First-principles data

Rb2InSbTe4 (No. 10); DFT (PBEsol); G_Hill: 14.07 GPa; Hill-averaged Young's modulus: 36.27 GPa; ν_VRH: 0.289; isotropic aggregate V_P: 2.976 km s⁻¹; transverse sound velocity v_t of the polycrystalline aggregate: 1.620 km s⁻¹
AlZr2Ti (No. 123); EAM (force field); G_Hill: 22.36 GPa; Hill-averaged Young's modulus: 61.80 GPa; C11: 136.8 GPa; C12: 57.63 GPa; C13: 82.12 GPa; C33: 86.44 GPa
Ba2ZrPbO6 (Fm-3m); DFT-LDA; G_Hill: 83.67 GPa; Hill-averaged Young's modulus: 212.8 GPa; largest normal-mode wavenumber at the simulation cell's Brillouin-zone center: 773.5 cm-1; ν_VRH: 0.272; isotropic aggregate V_P: 5.945 km s⁻¹; transverse sound velocity v_t of the polycrystalline aggregate: 3.329 km s⁻¹
RbAgSe (P63/mmc); DFT (PBEsol); G_Hill: 17.48 GPa; Hill-averaged Young's modulus: 44.38 GPa; C11: 80.41 GPa; C12: 39.34 GPa; C13: 13.17 GPa; C33: 34.63 GPa
MoNi6Zn (No. 123); DFT (PBEsol); G_Hill: 107.7 GPa; Hill-averaged Young's modulus: 278.9 GPa; C11: 324.7 GPa; C12: 177.3 GPa; C13: 180.7 GPa; C33: 308.1 GPa
NbGaF6 (No. 148); DFT (PBEsol); G_Hill: 1.05 GPa; Hill-averaged Young's modulus: 2.67 GPa; C11: 3.76 GPa; C12: -0.23 GPa; C13: 1.82 GPa
EuFeCoP2 (No. 119); MACE-MPA-0 (machine-learned potential); G_Hill: 71.72 GPa; Hill-averaged Young's modulus: 171.2 GPa; C11: 249.7 GPa; C12: 57.30 GPa; C13: 62.86 GPa; C33: 85.13 GPa
Ca3Y2LuRh6 (No. 65); PET-OMAD-S (machine-learned potential); G_Hill: 34.80 GPa; Hill-averaged Young's modulus: 92.06 GPa; largest normal-mode wavenumber at the simulation cell's Brillouin-zone center: 241.2 cm-1; enthalpy of mixing ΔH_mix from the P4/mmm end members CaYRh2 and CaLuRh2: 3.294 meV/atom; ν_VRH: 0.323; isotropic aggregate V_P: 4.099 km s⁻¹
HfZrSiP (No. 160); PET-OMat-S (machine-learned potential); G_Hill: 62.50 GPa; Hill-averaged Young's modulus: 160.4 GPa; C11: 186.2 GPa; C12: 67.58 GPa; C13: 105.3 GPa; C33: 187.1 GPa
Mg2GaAsN4 (No. 31); DFT (PBEsol); G_Hill: 75.90 GPa; Hill-averaged Young's modulus: 194.7 GPa; largest normal-mode wavenumber at the simulation cell's Brillouin-zone center: 770.9 cm-1; ν_VRH: 0.283; isotropic aggregate V_P: 7.562 km s⁻¹; transverse sound velocity v_t of the polycrystalline aggregate: 4.163 km s⁻¹
wurtzite GaAs; PET-OMAD-S (machine-learned potential); G_Hill: 36.73 GPa; Hill-averaged Young's modulus: 92.73 GPa; C11: 118.2 GPa; C12: 47.29 GPa; C13: 27.87 GPa; C33: 142.7 GPa [measured: GaAs (F-43m): shear modulus 46.6 GPa, Young's modulus 119 GPa (single crystal)]
PbGe2F6 (No. 12); PET-MAD-S 1.6 (machine-learned potential); G_Hill: 12.43 GPa; Hill-averaged Young's modulus: 32.68 GPa; ν_VRH: 0.315; isotropic aggregate V_P: 3.023 km s⁻¹; transverse sound velocity v_t of the polycrystalline aggregate: 1.572 km s⁻¹; Debye temperature Θ_D from the average sound velocity: 203.3 K
GaAlNP (No. 9); DFT (PBEsol); G_Hill: 69.59 GPa; Hill-averaged Young's modulus: 176.5 GPa; ν_VRH: 0.268; calculated Vickers hardness (empirical relation): 10.51 GPa; isotropic aggregate V_P: 7.465 km s⁻¹
Zn7Se3Te4 (No. 160); PET-MAD-S 1.6 (machine-learned potential); G_Hill: 26.56 GPa; Hill-averaged Young's modulus: 68.00 GPa; C11: 91.41 GPa; C12: 33.23 GPa; C13: 28.50 GPa; C33: 100.8 GPa
MgLuCuP2 (P3m1); PET-MAD-S 1.6 (machine-learned potential); G_Hill: 44.99 GPa; Hill-averaged Young's modulus: 111.0 GPa; C11: 166.6 GPa; C12: 47.94 GPa; C13: 43.12 GPa; C33: 74.58 GPa
AgSn2Sb (R3m); PET-OMAD-S (machine-learned potential); G_Hill: 9.13 GPa; Hill-averaged Young's modulus: 26.03 GPa; C11: 66.29 GPa; C12: 51.54 GPa; C13: 55.08 GPa; C33: 72.47 GPa
TiHfCu2Ge4 (No. 99); PET-OMat-S (machine-learned potential); G_Hill: 63.36 GPa; Hill-averaged Young's modulus: 159.9 GPa; C11: 182.0 GPa; C12: 84.09 GPa; C13: 79.24 GPa; C33: 162.4 GPa
In4TeSeS2 (R3m); PET-MAD-S 1.6+D3(BJ) (machine-learned potential); G_Hill: 15.77 GPa; Hill-averaged Young's modulus: 40.25 GPa; C11: 68.15 GPa; C12: 23.25 GPa; C13: 14.25 GPa; C33: 41.29 GPa
MnRu3Sn8 (No. 89); MACE-MPA-0 (machine-learned potential); G_Hill: 48.19 GPa; Hill-averaged Young's modulus: 125.3 GPa; largest normal-mode wavenumber at the simulation cell's Brillouin-zone center: 183.3 cm-1; ν_VRH: 0.300; isotropic aggregate V_P: 4.322 km s⁻¹; transverse sound velocity v_t of the polycrystalline aggregate: 2.311 km s⁻¹
Y2WMo (No. 99); PET-OMat-S (machine-learned potential); G_Hill: 33.58 GPa; Hill-averaged Young's modulus: 87.52 GPa; C11: 182.0 GPa; C12: 43.83 GPa; C13: 36.88 GPa; C33: 98.09 GPa
Ni4ZnSb (No. 12); MACE-MPA-0 (machine-learned potential); G_Hill: 44.48 GPa; Hill-averaged Young's modulus: 121.3 GPa; ν_VRH: 0.363; isotropic aggregate V_P: 4.754 km s⁻¹; transverse sound velocity v_t of the polycrystalline aggregate: 2.202 km s⁻¹; Debye temperature Θ_D from the average sound velocity: 316.3 K
K3Na3O2S (No. 8); DFT (PBEsol); G_Hill: 10.11 GPa; Hill-averaged Young's modulus: 26.15 GPa; largest normal-mode wavenumber at the simulation cell's Brillouin-zone center: 353.9 cm-1; enthalpy of mixing ΔH_mix from the P-31m end members K6O2S and Na6O2S: -6.465 meV/atom; ν_VRH: 0.294; isotropic aggregate V_P: 4.245 km s⁻¹
BN (No. 216); DFT (r2SCAN); G_Hill: 402.1 GPa; Hill-averaged Young's modulus: 898.6 GPa; C11: 820.3 GPa; C12: 177.1 GPa; C44: 466.8 GPa; ν_VRH: 0.117 [measured: shear modulus 405 GPa (cubic, polycrystal, 298 K, binderless sintered, grain size 2-12 um), Young's modulus 862 GPa (cubic, 298 K), C11 820 GPa, C12 190 GPa (cubic (c-BN)), C44 480 GPa (cubic), Poisson's ratio 0.12 (cubic)]
MgAgZn2 (No. 139); PET-MAD-S 1.6 (machine-learned potential); G_Hill: 19.94 GPa; Hill-averaged Young's modulus: 54.86 GPa; C11: 91.76 GPa; C12: 72.06 GPa; C13: 63.78 GPa; C33: 83.75 GPa